Calculations on Bi5MnLaCa3 [#38] with DFT-r2SCAN yield a magnetic moment per atom of 0.00 Bohr magnetons per atom. With DFT-r2SCAN, we obtain for wurtzite BeTe a formation energy from the elements of -0.46 eV/atom. Calculations on AuYF6 [#15] with DFT-r2SCAN yield a magnetic moment per atom of 0.00 Bohr magnetons per atom. Calculations on Ca2C2O6 [#12] with an optimally tuned hybrid (PBE-based) yield a computed Eg^dir − Eg (optimally tuned hybrid) of 0.23 eV, a short-range HFX fraction αSR (tuned) of 40.0 % and a position variance ⟨r²⟩ − ⟨r⟩² of the tuning Wannier function of 1.99 Å². With DFT-r2SCAN, we obtain for Ga4CoLi11 [#215] (remark: the magnetic order is undecided) a magnetic moment per atom of 0.11 Bohr magnetons per atom. With DFT-r2SCAN, we obtain for GaPd4Fe7 [#164] a formation energy from the elements of -0.12 eV/atom. With r2SCAN+U, we obtain for NbNi3O6 [#2] a computed band gap of 0.00 eV. Calculations on Rb2CuVO4 [P-4] with DFT-r2SCAN yield a formation energy from the elements of -2.04 eV/atom. Calculations on a (102)-oriented Pt8CrO32S7 surface [#81] (ISPIN = 1) with DFT-r2SCAN (remark: may be polar) yield a surface formation energy of 0.82 J/m^2. Calculations on ordered K0.5Na0.25Li0.25NbO2 [#164] with DFT-HSE06 yield a computed fundamental gap including spin–orbit effects of 2.23 eV. With DFT-r2SCAN, we obtain for WNbGaO6 [#14] a computed band gap of 0.47 eV. Calculations on SnIn2ZnO6 [#164] with r2SCAN+rVV10 yield a volume per atom of 11.9 Å³/atom. Calculations on the (111) surface of V2NiCuSi2 [Pmn21] with DFT-r2SCAN yield a surface formation energy of 2.31 J/m^2. Calculations on BeSiN2 [#115] with r2SCAN, quasi-harmonic to first order yield a direction-averaged linear expansion coefficient αL(300 K) computed with the r2SCAN functional of 3.1 ppm/°C, a r²SCAN mean coefficient of linear thermal expansion (CLTE) between 300 and 1000 K of 5.4 ppm/°C, an average Grüneisen parameter at 300 K (r2SCAN) of 0.88 and a constant-volume thermal pressure coefficient at 300 K from the r2SCAN functional of 2.21 MPa/K. Calculations on VMoF7 [Imma] with r2SCAN+U yield a shear modulus of 18 GPa and a tensile modulus of 43 GPa. With DFT-r2SCAN, we obtain for ZnAl2S4 [P1] a volume per atom of 23.8 Å³/atom. In the lab, ZnAl2S4 (Fd-3m) shows a volume of 17.88 Å³/atom (diffraction).